Computed values

Q: What does r2SCAN+rVV10+SOC give for ZrCu2Ga (Fm-3m) (-1.5% strain applied along the [111] axis)?
A: The density of states within about 0.2 eV of the Fermi level is 0.277 states/eV per atom, the mean Fermi velocity is 7.934 10⁵ m/s, the energy relative to the unstrained cell is 1.839 meV/atom and the uniaxial stress, positive in tension is -2.857 GPa.

Q: What does DSH+SOC give for Cs2SnI3Br (I4mm)?
A: The theoretical band gap is 1.41 eV.

Task: estimate the HSE06 result for NbMo3 (Fm-3m).
Answer: bulk modulus 264 GPa

Q: What does SCAN give for Na4ZnAsP (R3m) (remark: doubtful: it includes the strain energy of another functional's geometry)?
A: The energy of mixing from Na4ZnAs2 and Na4ZnP2 in the R-3m structure is 1.408 meV/atom.

Task: estimate the SevenNet-l3i5 (machine-learned potential) result for Ag2In2SeS3 (C2) (remark: without LO-TO splitting).
Answer: top optical phonon 289 cm⁻¹

Task: estimate the CHGNet 0.3.0 (machine-learned potential) result for geikielite (magnesium titanate) (R-3) (uniaxial [1-100] strain of -3.6%, laterally clamped).
Answer: energy relative to the unstrained cell 11.40 meV/atom and uniaxial stress, positive in tension -9.938 GPa

Q: What does GGA-PBEsol give for Ga2AlB3N2P4 (Cm)?
A: The volume is 13.1 Å³ per atom.

Task: estimate the r2SCAN+SOC result for CdN6 (C2) (+2.4% strain applied along the [100] axis).
Answer: energy relative to the unstrained cell 0.710 meV/atom and uniaxial stress, positive in tension 0.652 GPa

Q: What does r²SCAN give for Al4AsS3 (I4/mmm) (+2.4% uniaxial strain along [001])?
A: The lattice constant a is 5.146 Å, the lattice constant c is 10.59 Å, the density is 3.306 g/cm³, the mean distance to the nearest neighbour is 2.573 Å, the shortest distance from S to its first shell of neighbours is 2.573 Å and the longest distance from S to its first shell of neighbours is 2.667 Å.

Task: estimate the MACE-MPA-0 (machine-learned potential) result for SrBiPO6 (P312).
Answer: shear modulus (Hill average) 44.02 GPa, Young's modulus (Hill average) 114.2 GPa, elastic constant C11 216.9 GPa, elastic constant C12 111.2 GPa, elastic constant C13 41.78 GPa and elastic constant C33 106.4 GPa

Q: What does r²SCAN give for Al2O3 (R3m) (+3% biaxial strain in the (0001) plane)?
A: The volume is 9.4 Å³ per atom.
Measurements on unstrained Al2O3 (R-3c) find a volume of 8.50 Å³/atom (diffraction).

Q: What does r²SCAN give for Ti3W2Ru (P4/mmm)?
A: The density of states within about 0.2 eV of the Fermi level is 1.066 states/eV per atom, the Drude plasma energy (mean over directions) is 6.492 eV, the Drude plasma energy (in the basal plane) is 7.199 eV, the Drude plasma energy (along c) is 4.771 eV, the resistivity times mean free path, ρλ (mean over directions) is 6.077 10⁻¹⁶ Ω m² and the resistivity times mean free path, ρλ (in the basal plane) is 4.858 10⁻¹⁶ Ω m².

Task: estimate the GGA-PBEsol result for Sc6In2GaS3 (C2/m).
Answer: bulk modulus 84 GPa

Task: estimate the GGA-PBEsol result for BeCN2 (I-4m2).
Answer: elastic constant C33 463.6 GPa, elastic constant C44 7.85 GPa and Poisson's ratio (Hill average) 0.369

Q: What does r²SCAN give for BiLuO3 (R3c)?
A: The lowest optical phonon at the zone centre (negative if imaginary) is 72.28 cm⁻¹, the mean lattice thermal conductivity at 300 K is 3.635 W/(m K), the lattice thermal conductivity across the c axis at 300 K is 3.648 W/(m K) and the mean lattice thermal conductivity at 300 K with a single isotope of each element is 3.635 W/(m K).

Task: estimate the GGA-PBEsol result for VRhGa (I4mm).
Answer: bulk modulus 204 GPa